Crystal & Space group & System & Functional & Remark & Result & measured \\
\hline
CsCdBr3 & P63/mmc & - & PET-OMat-S (machine-learned potential) & - & mean atomic volume 38 Å³ per atom & CsCdBr3 (P63mc): volume = 34.87 Å³/atom (293 K, diffraction) \\
ordered Si$_{1.5}$Ge$_{1.5}$N$_{4}$ & Pm, #6 & (010)-plane biaxial strain: +1.5% & AM05 & - & calculated min. direct gap 2.918 eV & - \\
PbSrF$_{4}$ & P4/nmm, #129 & - & HSE06@PBE & - & calculated min. direct gap 5.254 eV & - \\
V$_{2}$H & C222, #21 & (100)-plane biaxial strain: -0.8% & PBE & - & density of states within about 0.2 eV of the Fermi energy 0.676 states/eV per atom; mean Fermi velocity ⟨v$_{F}$⟩ 3.304 10⁵ m/s; E$_{strain}$ 1.331 meV atom⁻¹; average in-plane stress (tensile positive) -2.757 GPa & - \\
trigonal Te & - & uniaxially strained by -1.2% along [1-100] & PBE & without LO-TO splitting & top zone-centre optical mode 129 1/cm & unstrained Te (crystalline tellurium, P3121): highest zone-centre phonon = 142 cm⁻¹ (Raman scattering) \\
ordered GaP$_{0.5}$Sb$_{0.5}$ & P3m1, #156 & cell parameters taken from In$_{2}$PSb & LDA & - & density of states within about 0.2 eV of the Fermi energy 0.099 states/eV per atom & - \\
Ge$_{2}$MoCrTe$_{6}$ & - & 2D sheet & r2SCAN & - & magnetic moment per atom 0.6 μB/atom & - \\
ordered W$_{0.5}$Mo$_{0.5}$PBr & P-6m2, #187 & - & rev-vdW-DF2 & - & E$_{form}$ 0.0 eV atom⁻¹ & - \\
orthorhombic CrB & - & uniaxially strained by +2% along [010] & PBEsol & - & mean atomic volume 8 Å³ per atom & unstrained CrB (Cmcm): volume = 8.50 Å³/atom (diffraction) \\
rock-salt TiC & - & - & r2SCAN & - & density of states within about 0.2 eV of the Fermi energy 0.128 states/eV per atom & - \\
Sc4AgPb & P-6m2 & - & SevenNet-0 (machine-learned potential) & - & lowest optical-branch frequency at the BZ center (negative for an imaginary mode) 34.79 1/cm & - \\
CdHg5Te6 & P31m & +0.75% shear strain between [1-100] and [0001] & Stillinger-Weber (force field) & doubtful: the cell may not be fully relaxed & E$_{strain}$ 0.087 meV atom⁻¹ & - \\
C40 TiSi$_{2}$ & P6$_{2}$22, #180 & - & PBEsol & - & ρ 4.167 g/cm³; mean distance to the closest neighbouring atom 2.559 angstrom; unit-cell parameter a 4.684 angstrom; lattice constant c 6.546 angstrom; mean bond length between the Ti site and its 10 nearest neighbours 2.653 angstrom & TiSi2 (Fddd): density = 4.1 g/cm³; TiSi2 (P6422): a = 4.69, c = 6.49 Å (film, Bragg-Brentano X-ray diffraction) \\
HfCs$_{2}$Cl$_{3}$Br$_{3}$ & R3m, #160 & at 3 GPa & PBEsol & - & mean atomic volume 28 Å³ per atom & - \\
rutile (TiO$_{2}$) & - & +3% shear deformation between [100] and [001] & MACE-MPA-0 (machine-learned potential) & - & E$_{strain}$ 3.268 meV atom⁻¹; shear stress component 3.269 GPa & - \\
cubic HfO$_{2}$ & - & - & MS2 & - & E$_{form}$ -3.6 eV atom⁻¹ & HfO2 (phase not stated): formation enthalpy = -1140 kJ/mol, or -3.938 eV/atom \\